- Li2Pd3SeO8 (R-3m, rhombohedral): r²SCAN+rVV10 formation energy -0.9 eV per atom
- Ge2As2Te5 (P-3m1, trigonal), P-3m1 order with 0% unlike pairs: LDA (remark: doubtful: it includes the strain energy of another functional's geometry) formation energy 0.0 eV per atom
- GeSn2N4 (Pm, monoclinic): PBE density 5.661 g/cm³, mean distance to the nearest neighbour 1.955 Å, lattice constant a 8.419 Å, lattice constant b 3.347 Å, lattice constant c 8.658 Å, β of the conventional cell 118.3 °
- body-centered tetragonal In: PBEsol density of states within about 0.2 eV of the Fermi level 0.464 states/eV per atom, mean Fermi velocity 14.71 10⁵ m/s, shear modulus (Hill average) 4.44 GPa, Young's modulus (Hill average) 12.87 GPa, elastic constant C11 47.00 GPa, elastic constant C12 38.85 GPa [measured: shear modulus 3.73 GPa (face-centred tetragonal), Young's modulus 10.6 GPa (tetragonal (tI2), 298 K), C11 45.1 GPa (tetragonal, In type), C12 39.7 GPa (bct, single crystal, 300 K)]
- IrNiGe (Amm2, orthorhombic): MACE-MPA-0 (machine-learned potential) shear modulus (Hill average) 49.92 GPa, Young's modulus (Hill average) 138.8 GPa, Poisson's ratio (Hill average) 0.390, longitudinal speed of sound in a polycrystal 4.584 km/s, transverse speed of sound in a polycrystal 1.946 km/s, elastic Debye temperature 274.5 K
- Co3NiSi8 (Pm-3m, cubic), at 12 GPa: PBEsol density of states within about 0.4 eV of the Fermi level 0.273 states/eV per atom
- Li2BaMgP2O8 (P-3m1): PBEsol computed smallest direct gap 4.974 eV
- ReW2O9 (P-3m1, trigonal), -2% uniaxial strain along [11-20]: PET-OMat-S (machine-learned potential) energy relative to the unstrained cell 4.145 meV/atom, uniaxial stress, positive in tension -4.423 GPa
- WMo (Cmmm), -0.8% uniaxial strain along [001]: PBEsol density of states within about 0.2 eV of the Fermi level 0.544 states/eV per atom, mean Fermi velocity 7.609 10⁵ m/s
- Ba2ZrTiO6 (Fm-3m, cubic), +2% uniaxial strain along [001]: LDA mean electron effective mass 0.58 electron masses
- Ti2NbCN2 (Amm2, orthorhombic), -0.5% biaxial strain in the (100) plane: r²SCAN+rVV10 computed band gap 0.0 eV
- InMnCl3 (R3m, rhombohedral): PBEsol (remark: not the ground state; without LO-TO splitting) highest zone-center phonon frequency 242 cm⁻¹
- YScTi2O7 (C2), +1% uniaxial strain along [100]: SevenNet-l3i5 (machine-learned potential) volume 14 Å³ per atom
- Al4PAs2Sb (Pmm2), on the lattice of Ga4PAs2Sb: GFN1-xTB (tight binding) (remark: without LO-TO splitting) highest zone-center phonon frequency 342 cm⁻¹
- PdNiGe2 (P21/m, monoclinic): SevenNet-l3i5 (machine-learned potential) bulk modulus 121 GPa
- YGa3 (Pm-3m), on the lattice of YAl3: optB88-vdW (remark: doubtful) mean Fermi velocity 6.869 10⁵ m/s
- PbSiS4 (I-4): PBEsol lattice constant a 5.690 Å, lattice constant c 9.426 Å, density 3.956 g/cm³, mean distance to the nearest neighbour 2.193 Å, shortest distance from Pb to its first shell of neighbours 2.536 Å, longest distance from Pb to its first shell of neighbours 2.536 Å
- Ag2ClBr (Amm2): PBEsol computed smallest direct gap 1.382 eV
- RuNi6Al (P4/mmm): LAK density of states within about 0.2 eV of the Fermi level 0.466 states/eV per atom, spin polarisation near the Fermi level -43.24 %, largest spin moment on one atom 1.860 μB
- Bi2O2Se (I4/mmm, tetragonal), +4.5% uniaxial strain along [001]: PBE+D3(BJ) volume 19 Å³ per atom [measured: unstrained Bi2O2Se (I4/mmm): volume 18.49 Å³/atom (diffraction)]
- Sr3Hf2ZrO9 (P4/mmm, tetragonal): PBEsol volume 14 Å³ per atom
- In4GaSc3N8 (P3m1): PBEsol volume 14 Å³ per atom
- In3BN4 (Pm, monoclinic): PBEsol volume 13 Å³ per atom
- Hf2ZrNbO8 (Pmm2, orthorhombic), +1.6% biaxial strain in the (001) plane: LDA (remark: doubtful) density of states within about 0.4 eV of the Fermi level 0.301 states/eV per atom